Simulation summary

Compound & Space group & Theory & Magnetic moment [μB/atom] & observed \\
\hline
Cu$_2$USi$_2$ & #139 & PBEsol+SOC & 0.0 & saturation moment per atom = 0.35 μB (single crystal, 2 K, magnetisation) \\
InAl$_2$Fe$_3$Co$_6$ & #71 & GGA-PBEsol & 1.2 & - \\